{"compound": "lithium pertechnetate", "space_group": "Fd-3m", "method": "r2SCAN", "O Bader charge [e]": -0.88}
{"compound": "Rh3LaB2", "space_group": "P6/mmm", "system": "compare: mixture", "experimental value": "volume = 13.63 Å³/atom (diffraction)", "method": "LDA", "V_LDA [Å3/atom]": 13.08, "E_f (LDA) [eV/atom]": -0.694}